DFT results

We ran RS-DDH on ordered In0.5Ga0.5P0.5Sb0.5 [Cc] and found that its calculated band gap is 0.76 eV. We ran DFT-PBEsol on aluminum monophosphide (AlP) [P42/mnm] (+1.5% (100) biaxial strain) (remark: without LO-TO splitting) and found that its top zone-centre optical mode is 449 cm⁻¹. We ran DFT-PBEsol on CsAgO2 [C2/c] (on the lattice of RbAgO2) and found that its calculated band gap is 1.23 eV. We ran DFT-r2SCAN on BeMgSn2As4 [I-42m] and found that its calculated smallest valence-to-conduction band gap at the same k-point is 0.550 eV. We ran DFT-r2SCAN on FeRh2In [P4/mmm] (at 3 GPa) (remark: without LO-TO splitting) and found that its top zone-centre optical mode is 253 cm⁻¹. We ran mBEEF on Al2In [Pmmn] (at the lattice parameters of Mg2In) and found that its DOS within ~0.2 eV of E_F is 0.485 states/eV per atom. We ran DFT-PBEsol on InAlN2 [Pmc21] (-0.8% biaxial strain in the (010) plane) and found that its atomic volume is 12.6 Å³ per atom. We ran PBEsol on HSE06 bands + spin-orbit coupling on CuPt-ordered GaP0.5As0.5 (remark: doubtful) and found that its out-of-plane (c-axis) hole mobility at 300 K is 172.7 cm²/(V s) and its μ_p normal to the strained plane at 300 K is 172.7 cm²/(V s). We ran BLYP on ordered Cd0.75Zn0.25Te [R3m] and found that its m_e* is 0.06 m₀. When SeOF2 [P1] (at 2 GPa) is calculated with B3LYP, the calculated band gap is 5.31 eV. When ordered Sc0.5Al0.5N [R-3m] (P = 16 GPa) is calculated with DFT-r2SCAN, the (V − V_0)/V_0 is -5.787 %. When Ba2Zn3Ga [Pmm2] is calculated with HISS, the DOS within ~0.2 eV of E_F is 0.644 states/eV per atom. We ran TM on ZrCu2Si2 [Fmmm] and found that its DOS within ~0.4 eV of E_F is 0.248 states/eV per atom. We ran B3LYP on MnNiPdO6 [P312] (remark: doubtful: it includes the strain energy of another functional's geometry) and found that its energy of mixing ΔE_mix (reference states: MnPd2O6 and MnNi2O6, both in space group P-31m) is 7.506 meV/atom. When ordered Hf0.5Zr0.5S1.5Te0.5 [Cm] is calculated with HSE06+D3(BJ), the calculated smallest valence-to-conduction band gap at the same k-point is 0.440 eV, the Voigt–Reuss–Hill shear modulus is 29.02 GPa, the E_VRH is 70.03 GPa and the polycrystalline Poisson's ratio ν (Hill average) is 0.207. We ran PET-OMat-S (machine-learned potential) on B19 NbPt (shear strain of +5.4% between the [010] and [001] directions) and found that its lowest optical phonon frequency at Γ (imaginary shown as negative) is 78.15 cm⁻¹. When Cu2HgSnS2Te2 [Fmm2] is calculated with DFT-PBEsol, the DOS within ~0.2 eV of E_F is 0.120 states/eV per atom, the Voigt–Reuss–Hill shear modulus is 19.95 GPa, the E_VRH is 53.87 GPa, the polycrystalline Poisson's ratio ν (Hill average) is 0.350, the polycrystalline longitudinal elastic wave velocity v_l is 3.688 km s⁻¹ and the S-wave velocity of the polycrystalline material is 1.769 km s⁻¹. When ordered Ba0.25Sr0.5Ca0.25O [Cmmm] (-1.6% (001) biaxial strain) is calculated with DFT-PBEsol, the total energy per atom referenced to zero strain is 4.973 meV/atom and the mean in-plane stress σ_∥ (positive = tensile) is -3.003 GPa. We ran DFT-r2SCAN on K3In2I5 [C2/m] and found that its m_e* is 0.60 m₀. When CaRu2GeAs [I4mm] (-0.5% biaxial strain in the (100) plane) is calculated with DFT-HSE06, the atomic volume is 17.7 Å³ per atom. We ran HISS on Pb3ZnSe2Te2 [Amm2] and found that its m_e* is 0.20 m₀. When Rb2MnI4 [I4/mmm] is calculated with DFT (LDA), the max. atomic spin moment m_s is 4.134 Bohr magnetons. When ordered Mg0.5Zn0.5O [P4/mmm] (uniaxially strained by +1% along [110]) is calculated with GW (G0W0@r²SCAN), the calculated band gap is 3.83 eV. In the lab, Mg0.5Zn0.5O (alloy, P63mc) shows a band gap of 4.5 eV (film). When NbRuCo2 [P4/mmm] is calculated with DFT-HSE06, the DOS within ~0.2 eV of E_F is 0.549 states/eV per atom, the mean Fermi velocity ⟨v_F⟩ is 5.044 10⁵ m/s, the Voigt–Reuss–Hill shear modulus is 151.7 GPa, the E_VRH is 384.8 GPa, the elastic tensor component C11 is 421.8 GPa and the elastic tensor component C12 is 241.6 GPa. We ran PET-OMat-S (machine-learned potential) on MgMnPt2 [Pmmm] (+2.25% uniaxial strain along [110]) and found that its maximum zone-centre vibrational frequency of the computational cell is 295.0 cm⁻¹, its total energy per atom referenced to zero strain is 3.395 meV/atom and its uniaxial normal stress (compression negative) is 2.948 GPa. We ran PBEsol+D3 on Ba2AuP [R-3m] and found that its lowest optical phonon frequency at Γ (imaginary shown as negative) is 66.52 cm⁻¹. When NbW2AlN4 [P3m1] is calculated with DFT-PBEsol (remark: doubtful: the cell is unstable against strain in DFT), the elastic tensor component C11 is 261.7 GPa, the elastic tensor component C12 is 252.1 GPa, the elastic tensor component C13 is 202.4 GPa, the elastic tensor component C33 is 576.1 GPa and the elastic tensor component C44 is -14.71 GPa. We ran DFT-PBEsol on KTlBa2Br6 [R3] (at the lattice parameters of KTlPb2Br6) and found that its calculated smallest valence-to-conduction band gap at the same k-point is 4.037 eV. When SnGeSi4 [P3m1] is calculated with LAK, the m_e* is 0.30 m₀. When beta-gallium sesquioxide [C2/m] (-1.5% (010) biaxial strain) is calculated with vdW-DF-cx, the atomic volume is 10.6 Å³ per atom. As measured, unstrained Ga2O3 (C2/m) has a volume of 10.44 Å³/atom (273 K, diffraction). When Co4NiPtGa6 [I4/mmm] (P = 10 GPa) is calculated with DFT-r2SCAN, the DOS within ~0.4 eV of E_F is 0.352 states/eV per atom. We ran rVV10 on ordered GaTe0.125Se0.875 [P3m1] (uniaxially strained by +0.75% along [11-20]) and found that its lowest optical phonon frequency at Γ (imaginary shown as negative) is 11.76 cm⁻¹.